When a (001)-oriented surface of PdSe2 [Pa-3] (film 6.2 angstroms in thickness) is calculated with PET-OMAD-S (machine-learned potential), the surface energy γ is 0.30 J/m².

When a (110)-oriented surface of Fe2CoAu [Pmmm] (film 4.3 angstroms in thickness) is calculated with GGA-PBE, the surface energy γ is 1.46 J/m².

When the (11-20) surface of Al2NP [P3m1] (15.7 Å film) is calculated with HSE, the computed Eg is 1.32 eV.

When a (111)-oriented surface of atokite (Pd3Sn) (film 9.2 angstroms in thickness) is calculated with DFT-LDA, the electron work function is 5.11 eV.

We ran GGA-PBE on a sheet of MoSTe [P63mc] (1 layer) and found that its computed smallest direct gap is 1.519 eV.

We ran GGA-PBEsol on a (100)-oriented surface of Li2CaSiO4 [I-42m] (film 5.0 angstroms in thickness) and found that its surface energy γ is 1.00 J/m².

When Cd4HgTe2Se3 [Cm] is calculated with rSCAN (remark: doubtful: it includes the strain energy of another functional's geometry), the formation energy per atom is -0.56 eV/atom.

We ran GGA-PBE on anti-NiAs-type NbN and found that its unit-cell parameter a is 2.983 Å, its unit-cell parameter c is 5.570 Å, its density is 8.272 g/cm³, its average nearest-neighbor distance ⟨dNN⟩ is 2.215 Å and its smallest interatomic separation is 2.215 Å. Experimentally, NbN (P63/mmc) has a = 2.97, c = 5.55 Å (δ'). Experimentally, NbN (B1 (NaCl), Fm-3m) has a density of 8.43 g/cm³.

We ran PBEsol+D3(BJ) on a 2D form of ordered GaTe0.5Se0.5 [P3m1] (1 monolayer) and found that its computed smallest direct gap is 1.281 eV. As measured, GaTe0.5Se0.5 (alloy, monoclinic, C2/m) has a band gap of 1.8 eV (nanostructure, photoluminescence).

When SnGeSi4 [P-1] is calculated with r²SCAN, the V/N is 22.7 Å³ per atom.

When the Ag_Mg defect (next to 12 Mg) in LiMg2 [P-3m1] (on 1 of 16 sublattice sites) is calculated with GGA-PBEsol, the unit-cell parameter a is 3.123 Å, the unit-cell parameter c is 14.98 Å, the average distance from the dopant site to its 12 nearest neighbors is 3.087 Å and the volumetric strain based on volume per atom is -2.688 %.

We ran r²SCAN on a 2D form of ordered As2Se0.5S2.5 (remark: doubtful: it includes the strain energy of another functional's geometry) and found that its mixing enthalpy ΔH_mix with respect to As2Se3 and As2S3 in the same 2D structure is -3.263 meV/atom.

When a 2D form of CuGaBr4 [P2/m] (3-layer-thick film) is calculated with r²SCAN, the electron affinity χ is 4.91 eV.

We ran DFT-LDA on the (11-20) surface of CSi3 [R3m] (9.9 Å film) (remark: doubtful: it includes the strain energy of another functional's geometry) and found that its surface energy γ is 1.09 J/m².

We ran HSE06@PBE on a (110)-oriented surface of tetragonal GeO2 (film 12.5 angstroms in thickness) and found that its E_vac − E_VBM is 9.29 eV.

We ran PBE+D4 on a (001)-oriented surface of aurostibite (AuSb2) (film 13.3 angstroms in thickness) (remark: doubtful: it includes the strain energy of another functional's geometry) and found that its surface energy γ is 0.71 J/m².

When the Pb_Ge defect in GeSi3C3Sn [P3m1] (on 1 of 4 sublattice sites) is calculated with PET-OMat-S (machine-learned potential), the energy of substitution is 1.24 eV.

When In4Ga19GeAs24 [P3m1] is calculated with revPBE+D3(BJ) (remark: doubtful), the largest single-site spin moment (m_max) is 0.066 Bohr magnetons.

When ordered Sn0.5Ge0.5S0.5Se0.5 [Pmc21] is calculated with PET-OMat-S (machine-learned potential), the V/N is 25.2 Å³ per atom.

We ran RPBE+D3 on Cd substituting for Ga (site 1 of 5) in Ga5P2As3 [Cm] (1 in 15) and found that its computed width of the largest electronic gap close to EF is 0.906 eV and its computed occupied-unoccupied gap is 0.000 eV. Experimentally, undoped GaAs0.6P0.4 (alloy, F-43m) has a band gap of 1.91 eV (300 K).

We ran r²SCAN+rVV10 on TaWMo2 [Fm-3m] and found that its near-Fermi-level density of states (DOS, window half-width ≈ 0.4 eV) is 0.465 states/eV per atom.

When the neutral Va_Te defect (next to 1 Bi and 2 Sb) in a sheet of BiSbSeTe2 (20 atoms per supercell) is calculated with GGA-PBE (remark: doubtful), the electron affinity χ is 4.38 eV.

When a (11-20)-oriented surface of Sn3SeTe2 [P-3m1] (film 8.9 angstroms in thickness) is calculated with HSE, the electron affinity χ is 3.84 eV.

We ran r²SCAN on Y2GeSiO7 [Cm] and found that its electron band mass is 0.49 mₑ.

We ran GGA-PBEsol on the Si_Al defect in CoNi3Al4 [Im-3m] (on 1 of 16 sublattice sites) (remark: doubtful) and found that its total spin moment per cell is 2.119 Bohr magnetons.

We ran GGA-PBEsol on MnGa [P213] and found that its unit-cell parameter a is 4.717 Å, its density is 7.892 g/cm³, its average nearest-neighbor distance ⟨dNN⟩ is 2.451 Å and its smallest interatomic separation is 2.451 Å.

When Zn substituting for In in InGaS2 [P63mc] (1 in 8) is calculated with PBE+D3(BJ) (remark: doubtful: the moment doesn't fit the electron count, so bands are partly filled on this k-mesh), the total spin moment per cell is 0.549 Bohr magnetons and the largest single-site spin moment (m_max) is 0.048 Bohr magnetons.

When a 2D form of GeAsSe is calculated with r²SCAN, the E_vac − E_VBM is 5.93 eV.

When the neutral Va_Ge defect (site 2 of 3) in SnGe3Si8 [P3m1] (36 atoms per supercell) is calculated with PW91 (remark: doubtful), the total spin moment per cell is 0.249 Bohr magnetons and the largest single-site spin moment (m_max) is 0.020 Bohr magnetons.

When a 2D form of SnMgTiTe4 is calculated with GGA-PBE (remark: doubtful), the electron work function is 4.83 eV.

When the neutral Va_N defect (site 5 of 6) in InGa5N6 [Pm] (24 atoms per supercell) is calculated with GGA-PBE, the average nearest-neighbor outward relaxation at the defect site is -0.072 Å and the largest host-atom relaxation distance is 0.217 Å.

We ran GGA-PBE on a (11-20)-oriented surface of PtSeTe [P3m1] (film 9.8 angstroms in thickness) and found that its average nearest-neighbor distance ⟨dNN⟩ is 2.529 Å, its extent of the slab's atomic coordinates along the surface normal is 8.079 Å and its smallest interatomic separation is 2.428 Å.